compound  space group  case  measured  theory  remark  result
tetragonal strontium titanium trioxide  -  -  SrTiO3 (cubic perovskite, Pm-3m): highest zone-centre phonon 546 cm⁻¹ (earlier experimental reports)  GGA-PBE  without LO-TO splitting  highest phonon wavenumber at q = 0 (without LO–TO splitting) 793 cm^-1
BrIn2P  Pmn2_1  under uniaxial strain of +3% in the [100] direction  -  PBE+D3(BJ)  -  distance from bromine to the furthest atom in its first coordination sphere 2.775 Å; average strain perpendicular to the loading direction -0.919 %
Ag3Sn4  I4/mmm  using the Ag3In4 cell parameters  -  r²SCAN  -  theoretical band-gap energy 0.00 eV
ordered In0.5Ga0.5S0.125Se0.875  P3m1  (0001) in-plane biaxial strain of +1.5%  -  r2SCAN+D3(BJ)  -  a-axis length 3.918 Å; lattice constant c 32.65 Å; ρ_calc 5.062 g cm⁻³; ⟨dNN⟩ 2.542 Å; smallest first-neighbour distance of selenium 2.506 Å; distance from selenium to the furthest atom in its first coordination sphere 2.621 Å
Ag3Al  Pm-3m  -  -  GGA-PBE  without LO-TO splitting  highest phonon wavenumber at q = 0 (without LO–TO splitting) 186 cm^-1
copper aluminum dioxide (CuAlO2)  P4mm  -  CuAlO2 (R-3m): volume 10.04 Å³/atom (diffraction)  RPBE+U  -  atomic volume 11.2 A^3/atom
bismuth(III) oxyiodide (BiOI)  -  2D form, uniaxially strained by +3% along a shortest lattice vector, transverse dimensions unchanged  -  GGA-PBE  -  strain energy 6.128 meV per atom; 2D uniaxial stress σ (positive in tension) 2.280 N/m
Ba2O6SnTi  P4/mmm  (001) in-plane biaxial strain of +3%  -  GGA-PBEsol  -  directional harmonic mean hole mass ⟨1/mh*⟩⁻¹ 1.078 m_e; average in-plane normal stress (+ tensile, − compressive) 8.339 GPa
ordered CdAl0.5In1.5O4  R-3m  (0001) in-plane biaxial strain of +3.6%  -  LDA  doubtful  directional harmonic mean hole mass ⟨1/mh*⟩⁻¹ 1.774 m_e
GeSSe  P3m1  -  -  r2SCAN+rVV10  doubtful: it includes the strain energy of another functional's geometry  E_form -0.24 eV per atom
ordered W0.2Mo0.8As0.6P0.4  Cm  (010) in-plane biaxial strain of +1%  -  SevenNet-0 (machine-learned potential)  -  strain energy 1.588 meV per atom; average in-plane normal stress (+ tensile, − compressive) 1.639 GPa
AgAsClIn  P3m1  +2% biaxial (0001) strain at constant perpendicular cell length  -  LDA  -  strain energy 7.478 meV per atom; average in-plane normal stress (+ tensile, − compressive) 2.156 GPa